First-principles data

formula; space group; system; lab value; functional; remark; result
rhombohedral double perovskite Ba₂BiTaO₆; -; +0.8% biaxial strain in the (0001) plane; Ba2BiTaO6 (R-3): band gap 3.2 eV (film, 40 nm, optical absorption); PBE; -; calculated E_gap 2.52 eV
LiAgIn2S4; I-4; -; -; PET-OMAD-S (machine-learned potential); -; lowest q = 0 optical phonon frequency ν_opt (minus sign if imaginary) 56.13 cm⁻¹
Ba₂N; R3̄m, rhombohedral; at 0.5 GPa; Ba2N (R-3m) at ambient pressure: a = 4.029, c = 22.425 Å (293 K, diffraction); PBE; -; "unit-cell parameter a 3.998 angstrom; c 22.46 angstrom; calculated density 4.627 g cm⁻³; average nearest-neighbour interatomic distance 2.748 angstrom; shortest Ba–neighbor distance in the first coordination shell 2.748 angstrom; distance from barium to the furthest atom in its first coordination sphere 2.748 angstrom"
trigonal Te; P3221; -; volume 34.00 Å³/atom (diffraction); PBE+D3(BJ); -; volume per atom 32.1 Å³ per atom
Li₁₄Fe₂O₉; P1, triclinic; -; -; r²SCAN; -; highest spin magnetic moment among all atomic sites 3.450 μ_B
Sc₂AlN₃; I4̄m2, tetragonal; -; -; vdW-DF-cx; -; bulk elastic modulus 160 GPa
CaMg₂Sb₂; P3̄m1, trigonal; -; -; PBEsol; without LO-TO splitting; maximum zone-center phonon frequency (no LO-TO splitting) 256 cm⁻¹
La₆AgIn; P6̄m2, hexagonal; on the lattice of Eu6AgIn; -; PBEsol; doubtful; near-Fermi-level density of states (DOS, window half-width ≈ 0.2 eV) 1.281 states/eV per atom
rutile HfO2; P42/mnm; -; HfO2 (monoclinic, P21/c): formation enthalpy -1113 kJ/mol, or -3.8457 eV/atom (298 K); MS2; doubtful: it includes the strain energy of another functional's geometry; E_f -3.48 eV per atom
In₄TeSeS₂; -; isolated sheet, -2% uniaxial strain in its plane, at right angles to a shortest lattice vector; -; HSE06@PBE; doubtful; E_vac − E_CBM 4.15 eV
TiO₂-II; Pbcn, orthorhombic; -; TiO2 (anatase, I41/amd): hole mass 0.8 m_e (298 K); PBEsol; -; reciprocal of the direction-averaged inverse hole effective mass 1.461 m_e
HfSiC₂; Cm, monoclinic; +1.2% shear strain between [001] and [010]; -; PBEsol; -; "average nearest-neighbour interatomic distance 1.966 angstrom; shortest Si–neighbor distance in the first coordination shell 1.845 angstrom; distance from silicon to the furthest atom in its first coordination sphere 1.990 angstrom"
Ba2HfZrO6; P4/mmm; -2.4% biaxial strain in the (110) plane, other dimensions held; -; SCAN; -; "strain energy 24.20 meV per atom; ⟨σ∥⟩ (tension positive) -11.26 GPa"
MoSSe; P6₃mc, hexagonal; -; -; GW (G0W0 from PBE); doubtful; calculated Eg^dir 2.018 eV
MoO₃; Pm3̄m, cubic; -; -; PET-OMAD-S (machine-learned potential); -; lowest q = 0 optical phonon frequency ν_opt (minus sign if imaginary) -290.5 cm⁻¹
Cr₃TlB₄; Pmmm, orthorhombic; -; -; r²SCAN; -; magnetic moment 0.85 μB/atom
cinnabar CdTe; -; on the lattice of HgTe; unstrained CdTe (4-coordinated): bulk modulus 42 GPa; r²SCAN; doubtful; bulk elastic modulus 38 GPa
tetragonal BaTiO₃; P4mm, tetragonal; +1% uniaxial strain along [001]; unstrained BaTiO3 (tetragonal, P4mm): smallest direct gap 3.13 eV (single crystal, 298 K, from k^2 extrapolation, optical absorption edge); HSE06; -; calculated Eg^dir 3.857 eV
SrCa₂Ni₃O₆; Cmmm, orthorhombic; -; -; MACE-MPA-0 (machine-learned potential); -; bulk elastic modulus 84 GPa
GeSi₂; P3m1, trigonal; +2% uniaxial strain along [0001]; -; LDA; -; calculated E_gap 0.41 eV
KInSe₂; P4̄m2, tetragonal; -; -; SevenNet-l3i5 (machine-learned potential); without LO-TO splitting; maximum zone-center phonon frequency (no LO-TO splitting) 180 cm⁻¹
Ga₃AlAs₄; Pm, monoclinic; -1% biaxial strain in the (001) plane; -; GFN1-xTB (tight binding); -; volume per atom 23.0 Å³ per atom
TaVO5; P2/m; -; -; PBEsol; -; E_f -2.53 eV per atom
rhombohedral perovskite LaMnO₃; -; spins alternating (0001) planes; LaMnO3 (R-3c): volume 11.60 Å³/atom (diffraction); PBEsol; -; volume per atom 11.6 Å³ per atom
Ti₂N; P3̄m1, trigonal; -; Ti2N (I41/amd): volume 12.58 Å³/atom (diffraction); GFN1-xTB (tight binding); -; volume per atom 12.1 Å³ per atom
In2PSb; P3m1; -; -; r²SCAN; doubtful; near-Fermi-level density of states (DOS, window half-width ≈ 0.2 eV) 0.026 states/eV per atom
WNi; P4/mmm; +0.8% biaxial strain in the (001) plane; -; rSCAN; -; volume per atom 13.0 Å³ per atom
Pb₂ZrTiO₆; Pmm2, orthorhombic; +1% biaxial strain in the (100) plane; -; GW (G0W0 from PBE); -; calculated E_gap 3.77 eV
LiScS₂; P3m1, trigonal; -; -; HSEsol; -; calculated Eg^dir 2.497 eV
TiReS₃Se; P3m1, trigonal; -; -; LDA; doubtful; near-Fermi-level density of states (DOS, window half-width ≈ 0.4 eV) 0.568 states/eV per atom
HgZnSe2; P3m1; -; -; PBE0; -; calculated E_gap 1.51 eV
K₂LiVS₄; Fddd, orthorhombic; +1% biaxial strain in the (001) plane; -; LDA; -; "reciprocal of the direction-averaged inverse hole effective mass 1.792 m_e; strain energy 0.655 meV per atom; ⟨σ∥⟩ (tension positive) 0.441 GPa"